rVV10 run on Fe2Sb3 (space group R-3c, #167) (remark: doubtful: the run may have ended in a false, metastable or unconverged electronic or spin state) finished: magnetocrystalline anisotropy energy (MAE, easy axis positive) = 0.111 meV per atom, K_MCA (> 0 for an easy axis) = 0.880 MJ/m³
MACE-MPA-0 (machine-learned potential) run on NbTa3Co7Cu (space group P3m1, #156), +4.5% shear, axes [1-100] and [0001] finished: energy relative to the unstrained structure = 3.350 meV per atom, τ_shear = 1.873 GPa
r2SCAN+D3(BJ) run on TaS2 (space group R-3m, #166), uniaxial strain ∥ [11-20]: -3% finished: electronic DOS in a window of about ±0.2 eV centered on the Fermi energy = 0.468 states/eV per atom, ⟨v_F⟩ = 5.649 10⁵ m/s, energy relative to the unstrained structure = 9.551 meV per atom, uniaxial stress (+ tensile, − compressive) = -5.267 GPa
r2SCAN+rVV10 run on C7H5P (space group Pc, #7), keeping the C7H5As lattice finished: electron band mass = 2.23 m_0
LDA run on FeN (space group I4/mmm, #139) finished: electronic DOS in a window of about ±0.4 eV centered on the Fermi energy = 1.266 states/eV per atom, largest single-site spin moment (m_max) = 1.788 μ_B
rev-vdW-DF2 run on HfMo2S8 (space group P-3m1) finished: V/N = 25 Å^3/atom
r2SCAN run on WFeIr2 (space group P4/mmm, #123) finished: frequency of the lowest Γ-point optical mode (negative values denote imaginary frequencies) = 91.84 cm-1
PBEsol run on Ta6C3N (space group R3, #146) finished: V/N = 12 Å^3/atom
r2SCAN50 run on Bi3SbSe2Te4 (space group Pm, #6), (010) in-plane biaxial strain of -2% finished: calculated bandgap = 1.9 eV
r2SCAN+D3(BJ) run on C10H8I2N2Pt (space group C2/c, #15), at 4 GPa finished: largest N–ligand distance in the first coordination shell = 1.357 Å, volumetric strain = -15.99 %
CHGNet 0.3.0 (machine-learned potential) run on MnAl (space group Pm-3m, #221) finished: V/N = 13 Å^3/atom
LAK run on ordered In0.25Ga0.75N (space group Pmm2, #25) finished: calculated smallest valence-to-conduction band gap at the same k-point = 1.610 eV; vs lab value: In0.25Ga0.75N (alloy, P63mc): band gap = 2.55 eV (film, 105 nm, 295 K, optical transmission)